RbTlS in R3m, #160 by DFT-PBEsol => E_form -0.70 eV atom⁻¹
HfZrRuN3 in P3m1 by HSEsol => computed band gap E_g 0.00 eV
PbZnSSe in P63mc by r²SCAN+rVV10 => E_form -0.68 eV atom⁻¹
MgIr2In in Fm-3m, #225 by PET-OMAD-S (machine-learned potential) => atomic volume 15.6 Å³ per atom
ZnSiN2 (zinc silicon nitride) in P3m1, #156, +0.75% uniaxial strain along [11-20] by DFT-PBEsol (remark: without LO-TO splitting) => highest-frequency Γ mode without LO–TO splitting 1002 cm^-1
CdSnSTe in Cm, #8 by DFT-r2SCAN => density 5.165 g/cm^3, mean NN distance 2.695 Å, lattice parameter along the a axis 15.46 Å, unit-cell edge length b 4.690 Å, unit cell dimension c 6.932 Å, conventional-cell β 90.78 °
B8 aluminum arsenide by GFN1-xTB (tight binding) (remark: doubtful: it relaxed to a cell whose proportions differ from the given one's by over 8%; without LO-TO splitting) => highest-frequency Γ mode without LO–TO splitting 282 cm^-1 [measured: AlAs (zinc blende, F-43m): highest zone-centre phonon = 363 cm⁻¹ (Raman)]
ZrRuPdSi2 in I-4m2 by DFT (LDA) => computed band gap E_g 0.00 eV
LaPtBiO6 in P312, #149 by DFT-r2SCAN => ε(0) 14.9
YPd in Cmcm, #63 by DFT-r2SCAN => E_form -0.95 eV atom⁻¹ [measured: YPd (phase not stated): formation enthalpy = -0.984 eV/atom (298 K, high temperature calorimetry)]
Y2Si in I4/mcm, #140 by MACE-MPA-0 (machine-learned potential) => atomic volume 25.5 Å³ per atom
Zn2Ga2O5 in R3m by r²SCAN+D4 => wavenumber of the lowest-lying optical phonon at the Brillouin zone centre (negative if imaginary) 63.57 cm^-1, direction-averaged optical dielectric constant 4.033, directionally averaged long-wavelength refractive index 2.008
CdBeZn2S4 in P3m1, #156, +4.5% shear strain between [1-100] and [0001] by DFT-HSE06 => computed band gap E_g 2.93 eV
VMoSe3Te in P3m1, on the lattice of TaMoSe3Te by vdW-DF2 => magnetic moment 0.17 Bohr magnetons per atom
In4Al3As2Sb5 in R3m, #160, +1% uniaxial strain along [0001] by DFT-PBEsol => wavenumber of the lowest-lying optical phonon at the Brillouin zone centre (negative if imaginary) 22.73 cm^-1
ZnCu2GeTeSe3 in Cm, #8 by PET-OMat-S+D3(BJ) (machine-learned potential) => bulk modulus B_0 63 GPa
HfTiSi in P4/nmm, #129, +2.4% uniaxial strain along [110] by TM => atomic volume 17.1 Å³ per atom
MgNi2In in P6_3/mmc, #194 by OFR2 => mean density of states in a window of roughly ±0.2 eV centred on E_F 0.609 states/eV per atom
ScAgAl in P-6m2 by DFT-PBEsol => Θ_D (elastic) 388.6 K
Mn2FeAl3 in P4/mmm, +2.25% shear strain between [001] and [110] by optB86b-vdW => magnetic moment 0.69 Bohr magnetons per atom
ferroelectric LiTaO3 in R3c by DFT-PBEsol => bulk modulus B_0 131 GPa [measured: bulk modulus = 124.6 GPa (single crystal, 298 K, constant E, Reuss value from measured single-crystal elastic constants)]
Zr8Pt2AgAu in I4/mmm, #139 by PET-OMat-S (machine-learned potential) => bulk modulus B_0 117 GPa
CuInAl3GaO8 in R3m, #160, -1.5% biaxial strain in the (0001) plane by DFT-r2SCAN => wavenumber of the lowest-lying optical phonon at the Brillouin zone centre (negative if imaginary) 93.26 cm^-1
Nb2Zn in I4/mmm by MS2 => atomic volume 16.5 Å³ per atom